{"formula": "TiSeTe", "sg": "P-6m2, #187", "xc": "DFT (LDA)", "density of states within about 0.2 eV of the Fermi level [states/eV per atom]": 0.627}
{"formula": "ordered VSn0.5Ge0.5H", "sg": "Pmm2, #25", "xc": "DFT-PBEsol", "density of states within about 0.2 eV of the Fermi level [states/eV per atom]": 0.510}
{"formula": "Zn3InPAs2", "sg": "P-6m2, #187", "xc": "DFT-PBEsol", "density of states within about 0.2 eV of the Fermi level [states/eV per atom]": 0.436}
{"formula": "Ti2PdPtSi4", "sg": "Pm", "xc": "DFT-PBEsol", "remark": "doubtful", "density of states within about 0.2 eV of the Fermi level [states/eV per atom]": 0.307}
{"formula": "InCuOTe", "sg": "Pmm2", "case": "on the lattice of ScCuOTe", "xc": "DFT-PBE", "remark": "doubtful", "density of states within about 0.2 eV of the Fermi level [states/eV per atom]": 0.281}
{"formula": "manganese nickel nitride Mn2Ni2N", "sg": "Cmmm, #65", "xc": "DFT-PBEsol", "density of states within about 0.2 eV of the Fermi level [states/eV per atom]": 0.769, "spin polarisation near the Fermi level [%]": -24.06, "largest spin moment on one atom [μB]": 2.558}
{"formula": "hafnium tungsten titanium carbide Hf2WTi2C5", "sg": "R3m, #160", "xc": "LAK", "density of states within about 0.2 eV of the Fermi level [states/eV per atom]": 0.189}
{"formula": "MnTe", "sg": "P63/mmc", "case": "at 6 GPa", "xc": "DFT-PBEsol", "remark": "doubtful", "density of states within about 0.2 eV of the Fermi level [states/eV per atom]": 0.589}
{"formula": "Pb4C3Ge", "sg": "Cm, #8", "xc": "DFT-PBE", "density of states within about 0.2 eV of the Fermi level [states/eV per atom]": 0.356}
{"formula": "ordered Al2Se1.5Te1.5", "sg": "P2/m, #10", "xc": "r2SCAN+rVV10", "density of states within about 0.2 eV of the Fermi level [states/eV per atom]": 0.108}
{"formula": "tantalum germanide TaGe", "sg": "F-43m, #216", "xc": "r2SCAN+rVV10", "density of states within about 0.2 eV of the Fermi level [states/eV per atom]": 0.691, "mean Fermi velocity [10⁵ m/s]": 4.290}
{"formula": "Cu3Ag3Sn2", "sg": "P4mm", "xc": "r2SCAN+rVV10", "remark": "doubtful", "density of states within about 0.2 eV of the Fermi level [states/eV per atom]": 0.312}
{"formula": "niobium aluminum nitride NbAlN2", "sg": "P-3m1, #164", "case": "+2.4% isotropic strain within the (0001) plane", "xc": "DFT-PBEsol", "density of states within about 0.2 eV of the Fermi level [states/eV per atom]": 0.294, "mean Fermi velocity [10⁵ m/s]": 4.304}
{"formula": "nickel nitride Ni4N", "sg": "Pm-3m, #221", "case": "+1% isotropic strain within the (110) plane", "xc": "LDA (VWN)", "density of states within about 0.2 eV of the Fermi level [states/eV per atom]": 1.588, "spin polarisation near the Fermi level [%]": -40.41, "largest spin moment on one atom [μB]": 0.595}
{"formula": "L10 PdZn", "case": "uniaxially strained by +2% along [100]", "xc": "DFT-r2SCAN", "density of states within about 0.2 eV of the Fermi level [states/eV per atom]": 0.249, "mean Fermi velocity [10⁵ m/s]": 9.750, "energy relative to the unstrained cell [meV/atom]": 2.302, "uniaxial stress, positive in tension [GPa]": 2.390}
{"formula": "RuH3", "sg": "R-3c", "xc": "WC", "density of states within about 0.2 eV of the Fermi level [states/eV per atom]": 0.540, "largest spin moment on one atom [μB]": 0.001}
{"formula": "TiNbAlC", "sg": "P-3m1", "case": "+1.5% biaxial strain in the (0001) plane", "xc": "DFT-PBE", "density of states within about 0.2 eV of the Fermi level [states/eV per atom]": 0.329, "energy relative to the unstrained cell [meV/atom]": 6.644, "mean in-plane stress, positive in tension [GPa]": 4.897}
{"formula": "Ta2TiC3", "sg": "P-3m1", "xc": "DFT-r2SCAN", "density of states within about 0.2 eV of the Fermi level [states/eV per atom]": 0.302}
{"formula": "intermetallic FePt2", "sg": "I4/mmm, #139", "xc": "DFT-r2SCAN", "density of states within about 0.2 eV of the Fermi level [states/eV per atom]": 0.568, "mean Fermi velocity [10⁵ m/s]": 6.164, "spin polarisation near the Fermi level [%]": -42.21, "largest spin moment on one atom [μB]": 3.334}
{"formula": "intermetallic W2CoPt", "sg": "Pmm2, #25", "xc": "optB86b-vdW", "density of states within about 0.2 eV of the Fermi level [states/eV per atom]": 0.588, "mean Fermi velocity [10⁵ m/s]": 4.394}
{"formula": "hcp Sc", "case": "+1.5% isotropic strain within the (10-10) plane", "xc": "TPSS", "density of states within about 0.2 eV of the Fermi level [states/eV per atom]": 2.086, "mean Fermi velocity [10⁵ m/s]": 2.198}
{"formula": "β-brass (CuZn)", "sg": "Pm-3m, #221", "xc": "DFT-PBEsol", "density of states within about 0.2 eV of the Fermi level [states/eV per atom]": 0.245, "mean Fermi velocity [10⁵ m/s]": 13.49, "shear modulus (Hill average) [GPa]": 33.57, "Young's modulus (Hill average) [GPa]": 93.14, "elastic constant C11 [GPa]": 141.9, "elastic constant C12 [GPa]": 135.7, "measured": "shear modulus 36.9 GPa (298 K, Hill average of single-crystal elastic constants, ultrasonic), C11 129.1 GPa (experiment), C12 110 GPa (B2, single crystal, 298 K); CuZn (bcc): Young's modulus 98.067 GPa (polycrystal)"}
{"formula": "ruthenium oxide RuO2", "sg": "P4_2/mnm, #136", "xc": "DFT-PBE", "density of states within about 0.2 eV of the Fermi level [states/eV per atom]": 0.549}
{"formula": "hafnium niobium telluride HfNbTe4", "sg": "P2/m, #10", "case": "using the HfVTe4 cell parameters", "xc": "rev-vdW-DF2", "density of states within about 0.2 eV of the Fermi level [states/eV per atom]": 0.594}